[rSCAN] MgZnMo2O8 [P2]: formation enthalpy = -2.30 eV atom⁻¹
[HSE06 hybrid DFT] Ba2AgAl [R3m, rhombohedral]: formation enthalpy = -0.21 eV atom⁻¹
[DFT-LDA] zinc metagermanate [P2_1/m, monoclinic] (remark: doubtful: it includes the strain energy of another functional's geometry): formation enthalpy = -1.79 eV atom⁻¹
[MACE-MPA-0 (machine-learned potential)] Cs3AgGe4 [Pmmn, orthorhombic]: formation enthalpy = -0.20 eV atom⁻¹
[optB88-vdW] GaAlNBi [Pmn21]: formation enthalpy = -0.27 eV atom⁻¹
[DFT (PBEsol)] MnCo2Ni9 [I4/mmm, tetragonal], I4/mmm configuration, 56% heteroatomic pairs: formation enthalpy = -0.01 eV atom⁻¹
[HSE06 hybrid DFT] IrGe [P6_3/mmc, hexagonal]: formation enthalpy = -0.37 eV atom⁻¹; vs lab value: IrGe (Pnma): formation enthalpy = -66.21 kJ/mol (direct synthesis calorimetry)
[DFT-LDA] TaRu5Al4 [P4/mmm, tetragonal] (remark: doubtful: it includes the strain energy of another functional's geometry): formation enthalpy = -0.63 eV atom⁻¹
[r2SCAN meta-GGA] NaLi2YP2 [P-3m1]: formation enthalpy = -1.09 eV atom⁻¹
[revTPSS] AgNiCuAl [Pmmm] (remark: doubtful: it includes the strain energy of another functional's geometry): formation enthalpy = -0.15 eV atom⁻¹
[revTPSS] Bi2TeI [R-3m, rhombohedral] (remark: doubtful: it includes the strain energy of another functional's geometry): formation enthalpy = -0.29 eV atom⁻¹
[r2SCAN+D3(BJ)] ReSSe [Cm, monoclinic]: formation enthalpy = -0.34 eV atom⁻¹
[DFT (PBEsol)] Mg3Al2P4 [C2/c]: formation enthalpy = -0.57 eV atom⁻¹
[SevenNet-l3i5 (machine-learned potential)] LuCu6S8 [Fm-3m, cubic]: formation enthalpy = -0.32 eV atom⁻¹
[TM] ZnAl2B6 [P6_3/mmc, hexagonal]: formation enthalpy = 0.00 eV atom⁻¹
[PET-OMat-S (machine-learned potential)] K2CaBr4 [I4/mmm]: formation enthalpy = -1.98 eV atom⁻¹
[AM05] L10 platinum manganese (remark: doubtful: it includes the strain energy of another functional's geometry): formation enthalpy = -0.31 eV atom⁻¹
[AM05] PbZn3Se3Te [Pmm2, orthorhombic] (remark: doubtful: it includes the strain energy of another functional's geometry): formation enthalpy = -0.40 eV atom⁻¹
[DFT (PBEsol)] Cs3RbPd2H4 [Amm2]: formation enthalpy = -0.24 eV atom⁻¹
[DFT-LDA] Ba4Pd [Pm-3m] (remark: doubtful: it includes the strain energy of another functional's geometry): formation enthalpy = -0.16 eV atom⁻¹
[TPSS] Ti2CrSi6 [C222, orthorhombic] (remark: doubtful: it includes the strain energy of another functional's geometry): formation enthalpy = -0.53 eV atom⁻¹
[r2SCAN meta-GGA] KGaTe2 [I-42d, tetragonal]: formation enthalpy = -0.81 eV atom⁻¹
[WC] IrRu7 [Fm-3m, cubic] (remark: doubtful: it includes the strain energy of another functional's geometry): formation enthalpy = 0.07 eV atom⁻¹
[SOGGA] MnFe6Ge6 [P6/mmm] (remark: doubtful: it includes the strain energy of another functional's geometry): formation enthalpy = -0.20 eV atom⁻¹
[PET-MAD-S 1.6 (machine-learned potential)] CaCd [Pnma] (remark: doubtful: it relaxed to a cell whose proportions differ from the given one's by over 8%): formation enthalpy = -0.32 eV atom⁻¹
[r2SCAN+D3(BJ)] TiAlBr6 [R-3, rhombohedral]: formation enthalpy = -1.42 eV atom⁻¹
[HSE06 hybrid DFT] Cr4Al [I4/m]: formation enthalpy = 0.75 eV atom⁻¹
[MACE-MPA-0 (machine-learned potential)] ordered ZrNbAl0.5Ga0.5 [Imma, orthorhombic]: formation enthalpy = -0.37 eV atom⁻¹
[rSCAN] Ba2PbTe3 [P-3m1] (remark: doubtful: it includes the strain energy of another functional's geometry): formation enthalpy = -1.51 eV atom⁻¹
[DFT (PBEsol)] V5RhSi2 [P-4m2]: formation enthalpy = -0.62 eV atom⁻¹
[vdW-DF-cx] Hf4MoIr3 [I4/mmm, tetragonal]: formation enthalpy = -0.82 eV atom⁻¹
[HSE06 hybrid DFT] YAgCd [C2/m, monoclinic] (remark: doubtful: it relaxed to a cell whose proportions differ from the given one's by over 8%): formation enthalpy = -0.33 eV atom⁻¹